Simulation summary

At the PET-OMat-S (machine-learned potential) level, monoclinic Ta2Co3Cu3 [Cm, no. 8] shows an atomic volume of 13 Å³/atom.

According to PET-OMAD-S (machine-learned potential), CaCuSn [P-62m] has an atomic volume of 21 Å³/atom.

At the HSE06 hybrid DFT level, monoclinic Mg3Y2Lu2Co2 [P2/m, no. 10] shows an atomic volume of 23 Å³/atom.

According to rev-vdW-DF2, a neutral interstitial N atom in trigonal MgLaPt [P31m, no. 157] (27 atoms/cell) has an electronic density of states near the Fermi level (within about 0.4 eV) of 0.621 states/eV per atom.

According to DFT-LDA, substitutional Sb (site 1 of 2) in 4H-Ag (substituted fraction x = 1/36) has an electronic density of states near the Fermi level (within about 0.4 eV) of 0.288 states/eV per atom.

According to DFT (PBEsol), the (110) surface of LiBi [P4/mmm] (7.1 Å film) has an average nearest-neighbor distance of 3.140 Å, a film thickness measured between the outermost atomic centers of 4.729 Å and a separation of the closest pair of atoms of 3.136 Å.

According to r2SCAN meta-GGA, orthorhombic Hf5ZrZn2O2 [Amm2, no. 38] has a bulk modulus of 158 GPa.

At the r2SCAN meta-GGA level, P replacing N in tetragonal CaRuBN [P4/nmm, no. 129] (substituted fraction x = 1/8) shows a unit-cell edge length a of 3.655 Å, a c-axis lattice parameter of 8.062 Å, an avg. dopant–NN distance of 1.975 Å and a change in average atomic volume of 4.213 %.

According to r2SCAN meta-GGA, monoclinic GeAs5 [C2/m, no. 12] (remark: doubtful: the cell and its end members may not have kept one structure) has a mixing energy relative to Ge and As in the R-3m structure of -22.72 meV atom⁻¹.

According to r2SCAN+D3(BJ)+SOC, a neutral missing Ag atom in rhombohedral Ca4PdAu2Ag [R-3m, no. 166] (32-site supercell, all Δμ = 0 relative to the elemental phases) (remark: doubtful: it includes the strain energy of another functional's geometry) has a formation enthalpy of 0.5 eV.

According to HISS, Nb replacing Ti (site 4 of 8) in trigonal Ti8Al2C3N3 [P3m1, no. 156] (4.17% Nb-doped) has an electronic density of states near the Fermi level (within about 0.4 eV) of 0.292 states/eV per atom.

According to PET-MAD-S 1.6 (machine-learned potential), a neutral W vacancy in Ti2W [I4/mmm] (27-atom cell, Ti-rich) has a formation enthalpy of 1.7 eV.

At the HSE03 level, a (001) slab of orthorhombic Ni5Si [Pmmn, no. 59] (d_slab = 9.8 Å) (remark: doubtful: it includes the strain energy of another functional's geometry) shows an E_surf of 1.9 J/m^2.

According to r2SCAN meta-GGA, a neutral missing C atom (site 4 of 4) in monoclinic HfTi5C3 [C2/m, no. 12] (36-site supercell, all Δμ = 0 relative to the elemental phases) has a formation enthalpy of 2.8 eV.

At the HSE06 hybrid DFT level, orthorhombic Sr2SnO4 [Cmce, no. 64] shows a calculated largest energy gap near the Fermi level of 4.678 eV and a calculated highest occupied to lowest unoccupied eigenvalue gap of 4.678 eV. As measured, it has an optical gap of 4.6 eV (roughly, at an unstated temperature, by optical absorption).

According to OFR2, rhombohedral LaAuGa2 [R-3m, no. 166] has an electronic density of states near the Fermi level (within about 0.4 eV) of 0.459 states/eV per atom.